DFT results

Within SCAN, Mg2AsI (R3m, rhombohedral) (ε_[11-20] = -1.5%, uniaxial) is found to have a volume per atom of 31.5 Å3/atom.
ordered Hf0.5Zr0.5O2 (P-4m2, tetragonal) (ε_[001] = -2%, uniaxial) was studied in PBEsol, where its strain energy Es equals 4.831 meV atom⁻¹ and its axial stress under uniaxial loading (tensile positive) equals -6.893 GPa.
Cs2AgBiBr6 (Fm-3m) (-2.25% uniaxial strain along [111]) was studied in PBEsol, where its theoretical minimum vertical band gap equals 2.175 eV. Measurements on Cs2AgBiBr6 (Fm-3m) find a smallest direct gap of 2.5 eV (film, optical absorption).
Within PBEsol, Cs2CuSbF6 (P4/mmm) (at 2.5 GPa) is found to have a lattice parameter a of 4.382 Å, a lattice parameter c of 9.058 Å, a mass per unit volume of 5.396 g/cm^3, a mean nearest-neighbor separation of 2.321 Å, a distance from copper to the closest atom in its first coordination shell of 2.191 Å and a d_max from Cu to its first coordination shell of 2.191 Å.
Within PBEsol, SnO2 (tin dioxide) (Fddd, orthorhombic) is found to have a volume per atom of 22.9 Å3/atom. In the lab, SnO2 (P42/mnm) shows a volume of 11.91 Å³/atom (diffraction).
BiF3 (Fm-3m) was studied in mBJ, where its electron effective mass equals 0.69 m₀.
Within PBEsol, ordered AlP0.5As0.5 (P-4m2, tetragonal) (applied [100]–[001] shear of +1.8%) is found to have a lowest optical phonon frequency at Γ (imaginary shown as negative) of 113.5 cm-1.
ordered Sn0.5Si0.5O2 (P2_1, monoclinic) (at p = 7.5 GPa) was studied in PBEsol, where its theoretical minimum vertical band gap equals 2.863 eV.
Within PBEsol, Sn2CoZnS4 (P4/mmm, tetragonal) (lattice fixed to that of Pb2CoZnS4) (remark: doubtful) is found to have a max. atomic spin moment ms of 1.411 μ_B.
MnNiGaO4 (Imma, orthorhombic) was studied in r²SCAN, where its net magnetic moment μ equals 0.86 Bohr magnetons per atom.
RbPbI3 (rubidium lead iodide) (Cmcm, orthorhombic) was studied in PBEsol, where its Debye temperature from elastic wave velocities equals 105.0 K.
Within PBE+D3(BJ), Hf2ZrS6 (R-3, rhombohedral) (+1% isotropic strain within the (0001) plane) (remark: without LO-TO splitting) is found to have a highest optical phonon frequency at Γ of 324 cm-1.
Within PBE, Fe4PbGe6 (I-42m, tetragonal) is found to have a max. atomic spin moment ms of 0.560 μ_B.
Within PET-OMAD-S+D3(BJ) (machine-learned potential), TiO2 (titanium dioxide) (P4_2/mnm, tetragonal) (lattice fixed to that of SnO2) is found to have a c44 of 87.67 GPa, a Voigt-Reuss-Hill Poisson ratio ν_VRH of 0.185, a longitudinal wave velocity of the polycrystalline aggregate of 7.448 km/s, a transverse elastic wave velocity in the polycrystal of 4.628 km/s and a Debye temperature from elastic wave velocities of 663.1 K. When unstrained TiO2 (rutile, P42/mnm) is measured, the C44 is 124.4 GPa (single crystal, 298 K, adiabatic), the Poisson's ratio is 0.278 (single crystal, 298 K, Hill average from single-crystal constants, ultrasonic pulse), the longitudinal speed of sound is 9.21 km/s, the transverse speed of sound is 5.15 km/s (polycrystal) and the Debye temperature is 781 K (from elastic constants, averaged acoustic velocities).
Within PBE, BaPbSn2O6 (Amm2, orthorhombic) (+1.6% biaxial (001) strain at constant perpendicular cell length) is found to have a mean nearest-neighbor separation of 2.202 Å, a distance from lead to the closest atom in its first coordination shell of 2.402 Å and a d_max from Pb to its first coordination shell of 2.402 Å.
Within LDA (VWN), Fe7Ni (C2/m, monoclinic) is found to have a theoretical electronic band gap of 0.00 eV.
Within WC, a sheet of GeSe (+2.4% uniaxial strain along a shortest lattice vector) is found to have a theoretical minimum vertical band gap of 0.893 eV.
Within PBE, Ba3HfTi2O9 (Amm2, orthorhombic) (remark: doubtful: it includes the strain energy of another functional's geometry) is found to have a formation energy per atom of -3.18 eV per atom.
Within MACE-MPA-0 (machine-learned potential), Pt2NI (P-4m2) (remark: without LO-TO splitting) is found to have a highest optical phonon frequency at Γ of 367 cm-1.
Sr4Bi3 (I-43d, cubic) (ε_[111] = +2.4%, uniaxial) was studied in PBE, where its strain energy Es equals 1.725 meV atom⁻¹ and its axial stress under uniaxial loading (tensile positive) equals 0.630 GPa.
Within HSE06@PBE, ordered Ga0.25Al0.75N (Pm, monoclinic) (+1% isotropic strain within the (010) plane) is found to have a theoretical minimum vertical band gap of 4.707 eV. In experiments on Ga0.25Al0.75N (alloy, P63mc), the band gap is 5.2 eV (film, doped, 295 K, photoluminescence).
Within PBEsol, Y2Mn2AlSb (Amm2, orthorhombic) is found to have a volume per atom of 20.3 Å3/atom.
ZrNb2MoN4 (Cm) (+3% biaxial strain in the (100) plane, other dimensions held) was studied in PET-OMat-S (machine-learned potential), where its strain energy Es equals 33.21 meV atom⁻¹ and its ⟨σ∥⟩ (tension positive) equals 14.59 GPa.
Ga3GdO6 (Cm, monoclinic) was studied in PBEsol, where its theoretical electronic band gap equals 2.05 eV.
ordered In0.5Ga0.5S (P-6m2, hexagonal) was studied in PBE+D3, where its electron effective mass equals 0.16 m₀.
Within PBE, CuSbSe2 (copper antimony diselenide) (R3m, rhombohedral) (at p = 0.5 GPa) is found to have a relative volume variation of -1.549 %.
Within MACE-MPA-0 (machine-learned potential), Ca3TiO5 (I4/mcm) is found to have a formation energy per atom of -3.08 eV per atom.
Ni2Si (Pnma) was studied in PBEsol, where its electronic DOS in a window of about ±0.4 eV centered on the Fermi energy equals 0.417 states/eV per atom.
NaLiTa2S6 (R32) was studied in PBEsol, where its volume per atom equals 19.8 Å3/atom.
Li2ZrF6 (lithium hexafluorozirconate) (P-31m, trigonal) (+0.5% isotropic strain within the (0001) plane) was studied in PBEsol, where its volume per atom equals 11.1 Å3/atom. Experimentally, unstrained Li2ZrF6 (P-31m) has a volume of 11.12 Å³/atom (diffraction).
ScGa2N3 (Cm, monoclinic) was studied in r²SCAN, where its hole conductivity effective mass (directional harmonic mean) equals 0.876 m₀.
Al2NAs (P3m1, trigonal) was studied in r²SCAN+D3(BJ), where its mass per unit volume equals 4.130 g/cm^3, its mean nearest-neighbor separation equals 2.112 Å, its lattice parameter a equals 3.364 Å, its lattice parameter c equals 17.59 Å and its mean first-shell distance at the As site equals 2.363 Å.